First-principles data

With GGA-PBEsol, we obtain for a slab model of the (100) surface of Al5P3As2 (around 8 Å thick, {110} surface in the parent cubic setting) a VBM depth below vacuum of 5.61 eV. Calculations on a slab model of the (0001) surface of Co (thickness ≈ 12 Å, Pd substituted for the outermost Co) with GGA-PBEsol yield a mean distance to the closest neighbouring atom of 2.428 Å, a z_max − z_min of the atomic positions of 10.39 Å and a substituent–host nearest-neighbor distance in the film of 2.639 Å. With HSE06@PBE, we obtain for the (10-10) surface of w-AlN (d_slab = 8.1 Å) a VBM depth below vacuum of 6.51 eV. When AlN (P63mc) is measured, the ionisation energy is 9.5 eV (air-exposed epitaxial film, unchanged after sputter and anneal, synchrotron ARUPS). With LDA, we obtain for a free-standing 2D crystal of α-V2O5 (1 layer thick) a VBM depth below vacuum of 9.05 eV. With GGA-PBE, we obtain for the neutral Y vacancy (V_Y) in LuYCo4 (F-43m) (periodic cell with 24 atoms) an average outward breathing displacement of the defect's nearest neighbours of -0.063 Å and a largest displacement of a host atom of 0.583 Å. With rSCAN, we obtain for the (010) surface of Al3AsSb2 (Imm2) (d_slab = 19.1 Å) an electron affinity χ of 4.29 eV. Calculations on TaNbN2 (Imm2) with PET-OMat-S (machine-learned potential) yield a lowest zone-center optical phonon frequency (negative if imaginary) of 220.6 cm^-1. Calculations on ZnAl2Se4 (I-4) with HSE06@PBE yield a computed band gap E_g of 3.23 eV. As measured, ZnAl2Se4 (I-4) has a band gap of 3.52 eV (13 K, optical energy gap). Calculations on In4GaAs5 (Cm) with r²SCAN yield an a-axis lattice constant of 7.383 Å, a lattice parameter b of 4.264 Å and a c-axis length of 17.56 Å. Calculations on the (111) surface of Cu3Au-type Pt3Cd (d_slab = 11.5 Å) with vdW-DF-C09 (remark: doubtful: it includes the strain energy of another functional's geometry) yield a surface energy of 1.89 J m-2. With GGA-PBEsol, we obtain for the (10-10) surface of RuCu (R-3m) (d_slab = 3.8 Å) a work function Φ of 4.72 eV. Calculations on the (010) surface of TiNbAl6 (C2/m) (d_slab = 5.8 Å) with r²SCAN yield a mean density of states in a window of roughly ±0.2 eV centred on E_F of 0.706 states/eV per atom. Calculations on the neutral P vacancy (V_P) (next to 3 Al and 3 In) in In2AlP3 (P-3m1) (periodic cell with 24 atoms) with GGA-PBEsol yield a mean density of states in a window of roughly ±0.4 eV centred on E_F of 0.307 states/eV per atom. With vdW-DF-C09, we obtain for Al substituting for Ta in TaSiCSn (Pmm2) (12.5% Al) a mean density of states in a window of roughly ±0.4 eV centred on E_F of 0.450 states/eV per atom. Calculations on a sheet of 4H-SnS2 (P63mc) (3 layers) with HSE06@PBE yield a computed band gap E_g of 2.12 eV. Experiment gives bulk SnS2 (4-layer polytype, P63mc) a band gap of 2.22 eV (optical absorption). Calculations on Te substituting for Se in a sheet of GaSe (1 in 18) with HSE06@PBE (remark: doubtful) yield a VBM depth below vacuum of 6.13 eV.